DFT results

When VSiC₂ [P3m1] (+0.8% biaxial strain parallel to (0001)) is calculated with PBEsol, the unit-cell edge length a is 3.132 Å, the c-axis lattice parameter is 10.28 Å, the ρ_calc is 3.920 g/cc, the avg. NN distance rNN is 1.902 Å, the shortest center-to-vertex distance in the V coordination polyhedron is 1.919 Å and the longest V–neighbour distance in the first coordination sphere is 2.002 Å.
We ran revPBE on a freestanding sheet of BiSbI₆ (uniaxial strain of +2% parallel to the shortest primitive vector) and found that its electron affinity is 4.09 eV.
We ran PBE on TiZrPb₂O₆ [Amm2] (remark: doubtful) and found that its c-axis lattice parameter is 8.983 Å.
When InSc₂N₃ [C2/m] (-0.8% biaxial strain parallel to (001)) is calculated with LDA, the electron band mass is 0.40 m0.
When unstrained BiSe (Fm-3m) is measured, the volume is 26.87 Å³/atom (diffraction). When nevskite (BiSe) [P-3m1] (-3% biaxial strain parallel to (0001)) is calculated with GFN1-xTB (tight binding), the cell volume per atom is 26.2 Å³/atom.
We ran PET-OMat-S (machine-learned potential) on NbTa₂PO₁₀ [Pm] and found that its frequency of the lowest Γ-point optical mode (negative values denote imaginary frequencies) is -501.6 cm-1.
We ran PBE on a sheet of NiPd5Br2 and found that its work function Φ is 4.84 eV.
When Mg₂HgS₃ [P6₃mc] is calculated with PBE+D3, the electron band mass is 0.18 m0.
We ran PBE+rVV10L on Bi₅Sb₃ [R3m] (under 3 GPa) and found that its calculated E_gap is 0.00 eV.
When GaIn₃O₆ [R3] is calculated with HSE06@PBE, the calculated E_gap is 2.64 eV.
We ran PBE on ZrHf₃N₂ [Cc] and found that its formation enthalpy is -1.21 eV/atom.
In experiments on unstrained MgSiO3 (orthopyroxene, Pbca), the density is 3.198 g/cm³. We ran PBE on high-temperature clinoenstatite (MgSiO₃) (-2% [001] uniaxial strain) and found that its unit-cell edge length a is 10.20 Å, its b-axis length is 8.927 Å, its c-axis lattice parameter is 5.278 Å, its ρ_calc is 2.997 g/cc, its avg. NN distance rNN is 1.716 Å and its shortest center-to-vertex distance in the Si coordination polyhedron is 1.614 Å.
In experiments on GeSSe (β), the density is 3.6 g/cm³ (after shock compression). When GeSSe [P21/m] is calculated with PBE+D3(BJ), the ρ_calc is 4.858 g/cc, the avg. NN distance rNN is 2.461 Å, the unit-cell edge length a is 8.453 Å, the b-axis length is 3.494 Å, the c-axis lattice parameter is 8.504 Å and the angle between the a and c axes of the conventional cell is 91.65 degrees.
We ran PW91 on cubic TiSrO₃ (-1% [110] uniaxial strain) (remark: doubtful) and found that its direction-averaged hole mass mh (harmonic mean) is 1.181 m0.
We ran PBE on WMoCa₂O₈ [I-4] and found that its direction-averaged hole mass mh (harmonic mean) is 2.277 m0.
We ran GW (G0W0 from PBE) on InScN₂ [P3m1] and found that its calculated E_gap is 2.12 eV.
In the lab, BN (R3m) shows an optical gap of 5.95 eV (3-layer polytype, 8 K, micro-photoluminescence). We ran r2SCAN+rVV10 on r-BN [R3m] and found that its calculated E_gap is 4.61 eV.
We ran PBEsol on InBGaAl2N5 [R3m] and found that its ρ_calc is 4.959 g/cc, its avg. NN distance rNN is 1.820 Å, its unit-cell edge length a is 3.102 Å, its c-axis lattice parameter is 38.50 Å and its average distance from the N site to the atoms in its nearest-neighbour shell is 1.915 Å.
When hexagonal CuSe (+0.8% [0001] uniaxial strain) is calculated with PET-OMat-S (machine-learned potential), the E_strained − E_unstrained is 0.444 meV per atom and the σ (uniaxial, tension positive) is 0.872 GPa.
We ran PBEsol on InScYN₃ [P3m1] (-1.6% biaxial strain parallel to (10-10)) and found that its cell volume per atom is 12.4 Å³/atom.
We ran r2SCAN on CrTi2VC4 [C2/m] (+0.8% biaxial strain in the (100) plane) and found that its longest Ti–neighbour distance in the first coordination sphere is 2.146 Å and its (100) out-of-plane strain is -0.461 %.
We ran PBEsol on SnSiC2 [P-4m2] (+3% biaxial strain in the (110) plane, other dimensions held) and found that its E_strained − E_unstrained is 27.00 meV per atom and its average in-plane normal stress (+ tensile, − compressive) is 10.63 GPa.
We ran PBE on SnGeSi₁₄ [Amm2] and found that its cell volume per atom is 21.4 Å³/atom.
Experimentally, CdS (P63mc) has a Young's modulus of 41 GPa (polycrystal, 298 K). Experimentally, CdS (hexagonal, P63mc) has a shear modulus of 15 GPa (polycrystal, 293 K) and a Debye temperature of 215 K. Experimentally, CdS (wurtzite, P63mc) has a transverse speed of sound of 1.84 km/s. When zincblende CdS is calculated with RPBE, the G_Hill is 17.06 GPa, the Young's modulus E in the Hill approximation is 45.49 GPa, the C44 is 23.70 GPa, the vt (polycrystal) is 1.974 km s⁻¹ and the elastic Debye temperature θD is 218.7 K.
When AlIn₆N₃Sb₄ [Cm] (under 0.5 GPa) is calculated with HSE06, the calculated E_gap is 0.00 eV.
When Al₃Ga₂In₃P₈ [Cm] (+0.75% biaxial strain parallel to (001)) is calculated with r2SCAN, the direction-averaged hole mass mh (harmonic mean) is 0.296 m0, the E_strained − E_unstrained is 1.238 meV per atom and the average in-plane normal stress (+ tensile, − compressive) is 1.229 GPa.
We ran TPSS on BaCaTiZrO6 [F-43m] and found that its electron band mass is 0.61 m0.
When PbSi₂ [P3m1] (using the SnSi₂ cell parameters) is calculated with LDA, the electronic DOS in a window of about ±0.4 eV centered on the Fermi energy is 0.267 states/eV per atom.
We ran PBEsol on Mn₂MoSi [Fm-3m] and found that its formation enthalpy is -0.36 eV/atom.
We ran MACE-MPA-0 (machine-learned potential) on Hg₂SnCdSe₄ [Pmmm] (biaxially strained by -4.5% in the (001) plane, cell otherwise fixed) and found that its E_strained − E_unstrained is 41.99 meV per atom and its average in-plane normal stress (+ tensile, − compressive) is -6.811 GPa.
We ran PBEsol on HgMgS₂ [P-4m2] (biaxially strained by -3.6% in the (001) plane, cell otherwise fixed) and found that its avg. NN distance rNN is 2.409 Å, its shortest center-to-vertex distance in the Mg coordination polyhedron is 2.382 Å and its longest Mg–neighbour distance in the first coordination sphere is 2.382 Å.
When LaAsTe₃ [P2₁/m] is calculated with PBE, the cell volume per atom is 31.2 Å³/atom.